{"compound": "SrHfP2O8", "space_group": "P-3m1", "method": "LAK", "mean atomic volume [Å³/atom]": 13.9}
{"compound": "Li2CdIn", "space_group": "F-43m", "method": "DFT (LDA)", "mean atomic volume [Å³/atom]": 17.5}
{"compound": "Mg2YAsO6", "space_group": "R3", "method": "SevenNet-l3i5 (machine-learned potential)", "K0 [GPa]": 151}
{"compound": "FrCrS2", "space_group": "R-3m", "method": "hybrid DFT (HSE06)", "ρ [g/cc]": 5.925, "average nearest-neighbor distance [angstrom]": 2.725, "a-axis length [angstrom]": 3.749, "unit-cell parameter c [angstrom]": 23.43, "mean bond length between the S site and its 3 nearest neighbours [angstrom]": 2.484}
{"compound": "Rb3KCu2Sb2", "space_group": "Pm", "system": "-3.6% uniaxial strain along [100]", "method": "hybrid DFT (HSE06)", "calculated min. direct gap [eV]": 1.766}
{"compound": "C2Cl6Zn", "space_group": "P21/c", "system": "external pressure of 2 GPa", "method": "HSE06+D3", "ρ [g/cc]": 2.503, "average nearest-neighbor distance [angstrom]": 1.784, "d_avg (Cl site to first-shell neighbours) [angstrom]": 1.764}
{"compound": "FeIr2Al4", "space_group": "I4/mmm", "system": "on the lattice of FeCo2Al4", "method": "r²SCAN-L", "calculated Eg [eV]": 0.00}
{"compound": "TaWSe5", "space_group": "C2/c", "method": "DFT-PBEsol", "electronic DOS in a window of about ±0.4 eV centered on the Fermi energy [states/eV per atom]": 0.627}
{"compound": "In5BiSe4", "space_group": "Immm", "method": "DFT-PBEsol", "lowest Γ-point phonon frequency excluding acoustic modes (imaginary reported as negative) [cm⁻¹]": 21.92}
{"compound": "CdZnS2", "space_group": "P3m1", "method": "Stillinger-Weber (force field)", "mean atomic volume [Å³/atom]": 22.1}
{"compound": "VSnSe3Te", "space_group": "C2/m", "system": "on the lattice of VPtSe3Te", "method": "rev-vdW-DF2", "average nearest-neighbor distance [angstrom]": 2.533, "mean bond length between the Sn site and its 6 nearest neighbours [angstrom]": 2.731}
{"compound": "TiPt2Al5", "space_group": "I4/mmm", "method": "r²SCAN+rVV10", "formation energy from the elements [eV per atom]": -0.73}
{"compound": "TiSnPtSe6", "space_group": "P3m1", "system": "-1% [1-100] uniaxial strain", "method": "DFT (LDA)", "mean atomic volume [Å³/atom]": 21.9}
{"compound": "Pd3Co2AgIn2", "space_group": "R3m", "method": "hybrid DFT (HSE06)", "net spin moment [μ_B/atom]": 0.64}
{"compound": "Na2SiMoN4", "space_group": "I-4", "system": "+4.5% biaxial strain in (001), no Poisson relaxation", "method": "vdW-DF-C09", "remark": "doubtful", "direction-averaged hole mass mh (harmonic mean) [m₀]": 1.875}
{"compound": "TbYIn2Al4", "space_group": "P4/mmm", "method": "MACE-MPA-0 (machine-learned potential)", "remark": "without LO-TO splitting", "highest-frequency Γ mode without LO–TO splitting [cm⁻¹]": 236}
{"compound": "CGa4I6O", "space_group": "R3m", "system": "external pressure of 1 GPa", "method": "rVV10", "mean atomic volume [Å³/atom]": 33.2}
{"compound": "Sc3SnO2", "space_group": "P63/mmc", "system": "+1.5% shear deformation between [0001] and [1-100]", "method": "MACE-MPA-0 (machine-learned potential)", "elastic strain energy [meV atom⁻¹]": 0.639, "stress in shear [GPa]": 0.881}
{"compound": "Ru2Ta2C3", "space_group": "C2/m", "method": "HSE03", "calculated Eg [eV]": 0.00}
{"compound": "CTe2 (carbon ditelluride)", "space_group": "P42/mnm", "method": "hybrid DFT (HSE06)", "calculated min. direct gap [eV]": 2.025, "direction-averaged hole mass mh (harmonic mean) [m₀]": 0.463}
{"compound": "Cd3HgS3Se", "space_group": "Amm2", "method": "PET-OMat-S (machine-learned potential)", "K0 [GPa]": 50}
{"compound": "C2N2S", "space_group": "Pbca", "system": "+1% equibiaxial strain in (100)", "method": "r²SCAN+D3(BJ)-ATM", "mean atomic volume [Å³/atom]": 17.3, "experiment": "unstrained C2N2S (Pbca): volume = 18.88 Å³/atom (diffraction)"}
{"compound": "PuCoC2", "space_group": "Amm2", "system": "+1.5% equibiaxial strain in (001)", "method": "DFT-PBEsol", "mean atomic volume [Å³/atom]": 11.9}
{"compound": "paramontroseite vanadium(IV) oxide", "system": "-1.6% equibiaxial strain in (010)", "method": "DFT (r2SCAN)", "net spin moment [μ_B/atom]": 0.33}